DFT results

crystal; symmetry; case; functional; remark; electron effective mass m* [m₀]; experiment
orthorhombic SrSnO3; Pnma, No. 62; -; PBE+D3; -; 0.40; -
ordered ZnSn0.5Si0.5O3; P21/c, No. 14; -; LAK; -; 0.27; -
MgZn6Se7; R3m, No. 160; +1.6% biaxial strain in the (0001) plane; DFT-PBE; -; 0.10; -
AlB6N7; Fmm2; at 4 GPa; r2SCAN+D3(BJ); -; 0.48; -
Zn2InGaO5; P63/mmc, No. 194; +3% biaxial strain in the (0001) plane; DFT-PBE; -; 0.17; unstrained Zn2InGaO5 (P63/mmc): electron mass 0.2 m_e (Seebeck coefficient against carrier density)
ordered CuIn0.5Ga0.5O2; C2/m, No. 12; -; DFT-PBEsol; -; 0.47; -
ordered YSc0.5In0.5N2; I-4m2, No. 119; -; DFT-PBE; -; 0.32; -
Ba4Y2ScSbSe10; Cm, No. 8; -; optB88-vdW; -; 0.51; -
CaGaGeH; P3m1, No. 156; +1% biaxial strain in the (0001) plane; DFT-r2SCAN; -; 0.27; -
ZnSnO2; P4mm, No. 99; -; PBE+D3(BJ); doubtful; 0.32; -
ordered In0.2Ga0.8As; I-4m2, No. 119; -3% biaxial strain in the (110) plane, other dimensions held; DFT-PBEsol; -; 0.04; -
InGa3TeSe3; P3m1; -2.4% biaxial strain in the (0001) plane, other dimensions held; PBE+D3(BJ); doubtful; 0.10; -
ZnS; P63mc, No. 186; -; DFT-PBEsol; -; 0.17; ZnS (phase not stated): electron mass 0.28 m_e (300 K)
wurtzite ZnO; -; +2% uniaxial strain along [1-100], other dimensions held; PW91; -; 0.15; unstrained ZnO (P63mc): electron mass 0.24 m_e (298 K)
K3TaNb2O9; P4/mmm; +1.12% shear strain between [001] and [110]; DFT-PBEsol; -; 0.42; -
ordered Ge0.25Si0.75O2; C2/m, No. 12; +1% biaxial strain in the (100) plane; DFT-PBE; -; 0.42; -
ordered NaTa0.5Nb0.5O3; R-3, No. 148; -; DFT-PBEsol; doubtful; 0.46; -
InGa3N4; Pm; -2% uniaxial strain along [010]; SCAN; -; 0.13; -
Ga5AlN6; R3, No. 146; -1.6% biaxial strain in the (0001) plane; DFT (LDA); -; 0.21; -
BaPbZr2O6; Pmm2, No. 25; -1.5% biaxial strain in the (001) plane; DFT (LDA); -; 0.64; -
LuAlO3; R32, No. 155; -; revPBE; -; 0.43; -
YSc2In2N5; R3m, No. 160; +1.5% uniaxial strain along [11-20]; DFT-PBEsol; doubtful; 0.54; -
HfGe2SiO8; P3; +1.2% biaxial strain in the (0001) plane; DFT-PBE; -; 0.72; -
monoclinic AlNbO4; -; +0.5% uniaxial strain along [001]; DFT-PBE; -; 1.26; -